Computed values

CsCl-type VRu by r²SCAN => lattice constant a 2.986 Å [expt.: a = 3 Å (diffraction)]
Fe4Al3Si (space group P4/mmm), Pb substituting for Al (14-fold site), 1 in 12 by r²SCAN (remark: doubtful: it includes the strain energy of another functional's geometry) => substitution energy 3.62 eV
tetragonal Ba4Mg3 (space group I4/mmm), La dopant on a Ba site (4-fold site), 1 in 20 by r²SCAN => lattice constant a 4.248 Å, lattice constant c 34.98 Å, mean distance from the doped site to its 4 nearest neighbours 3.454 Å, change in volume per atom -1.798 %
tetragonal Zr2RuPt3Si4 (space group P-4m2), Nb dopant on a Zr site, 1 in 8 by SevenNet-0 (machine-learned potential) => substitution energy 1.63 eV